Simulation summary

HSE06 run on LaScS3 [Pnma] finished: theoretical electronic band gap = 2.8 eV
r²SCAN run on L10 MnGa [P4/mmm] finished: net magnetization = 0.0 μB/atom
r²SCAN run on RbBaGdH6 [P-62c] finished: volume = 15 Å3/atom
r²SCAN run on GdCo2RuB2 [Cmmm] finished: density = 9.38 g/cm3, energy relative to the most stable decomposition products = 35 meV/atom, atomisation energy per atom = 5.77 eV per atom, density of states at the Fermi energy = 0.46 per eV per atom
BEEF-vdW run on LaRu2As2 [I4/mmm] finished: ΔEf = -0.7 eV per atom
PBEsol+DMFT at 600 K, paramagnetic run on MgCr2S4 [Fd-3m], double counting: following, kelvin: 600 finished: DMFT spectral gap in the paramagnetic state = 1.6 eV, largest screened local moment along one axis from paramagnetic DMFT = 3.1 μ_B, largest unscreened (instantaneous) local moment along one axis within DMFT = 3.33 μ_B
GW (G₀W₀@r2SCAN) run on KCaCl3 [R-3] finished: theoretical electronic band gap = 8.8 eV
r2SCAN+rVV10 run on V2Te2I [P3m1] finished: volume = 28 Å3/atom
HSE06 run on LuAgF4 [P-1] finished: volume = 13 Å3/atom
GGA-PBE run on Ca2InGa2 [P4/mbm] finished: volume = 25 Å3/atom
GGA-PBE run on CdMnO3 [Pnma] finished: density = 6.81 g/cm3, energy relative to the most stable decomposition products = 101 meV/atom, atomisation energy per atom = 4.18 eV per atom
r²SCAN run on Ca3Pt2Au2 [R3] finished: volume = 22 Å3/atom
GGA-PBE run on MoNiAs [P-62m] finished: density = 9.31 g/cm3, energy relative to the most stable decomposition products = 40 meV/atom, atomisation energy per atom = 4.88 eV per atom, density of states at the Fermi energy = 0.87 per eV per atom
GGA-PBE run on Ti3Ta2Al12Si3 [I4/mmm] finished: ΔEf = -0.4 eV per atom
HSE06 run on K2CdPb [Cmcm] finished: theoretical electronic band gap = 0.2 eV
r2SCAN+rVV10 run on RaS·8H2O [P2] finished: density = 2.78 g/cm3, energy relative to the most stable decomposition products = 3 meV/atom, atomisation energy per atom = 3.66 eV per atom
diffusion Monte Carlo on cohesion (with LDA's fixed nodes) run on As2Se2S [P2_1/m] finished: DMC cohesive energy = 2.78 eV per atom
r²SCAN run on Sc2FeAlSi [C2/m] finished: density = 3.78 g/cm3, energy relative to the most stable decomposition products = 113 meV/atom, atomisation energy per atom = 4.68 eV per atom, density of states at the Fermi energy = 0.46 per eV per atom
r²SCAN run on BaPt(CN)4 [Immm] finished: volume = 26 Å3/atom
r²SCAN run on high-temperature Li3InBr6 finished: ion-clamped dielectric constant (r²SCAN) = 3.61
GGA-PBE run on ScZrCoZn [F-43m] finished: density = 6.28 g/cm3, atomisation energy per atom = 4.40 eV per atom, density of states at the Fermi energy = 0.61 per eV per atom
r2SCAN+rVV10 run on Cs3Ru2Cl9 [R3m] finished: density = 3.99 g/cm3, energy relative to the most stable decomposition products = 8 meV/atom, atomisation energy per atom = 3.53 eV per atom
HSE06 run on SnP2Se6 [R3] finished: theoretical Eg^dir = 1.35 eV
r2SCAN linear response, Monte Carlo run on CaReO3 [R-3c] finished: T_N (linear response) = 904 K
PBEsol+U+V run on LiCo2O4 [Imma], element: Co finished: mean linear-response U = 8.75 eV, linear-response inter-site V averaged over the ligands = 1.23 eV, d-state share of the valence band edge calculated with PBEsol+U+V = 4 %
r2SCAN+U run on Y2FeCrO6 [P2_1/c] finished: density = 5.70 g/cm3, energy relative to the most stable decomposition products = 3 meV/atom
r²SCAN run on HfN [P63/mmc] finished: bulk modulus K = 274 GPa; vs expt.: HfN (Fm-3m): bulk modulus 260 GPa
r²SCAN run on MnCo3 [Fm-3m] finished: net magnetization = 2.3 μB/atom; vs expt.: Co0.75Mn0.25 (alloy, Fm-3m): saturation moment per atom 0.5 μB (magnetisation)
r2SCAN+U run on ScVF6 [Fm-3m] finished: volumetric swelling on lithium uptake = -9.0 %, average lithium insertion voltage = 2.41 V, mean binding energy of lithium atoms occupying interstitial voids = 2.41 eV per atom, energy above competing phases after full Li insertion = 34 meV/atom, V_avg for Li intercalation = 2.41 V
HSE06 run on lutetium scandate [R-3] finished: theoretical Eg^dir = 6.38 eV
HSE06 run on LaIrSe3 [Pnma] finished: theoretical Eg^dir = 1.02 eV
PBE0 run on barium zinc fluoride [Cmc2_1] finished: theoretical Eg^dir = 7.91 eV, density = 5.08 g/cm3, energy relative to the most stable decomposition products = 1 meV/atom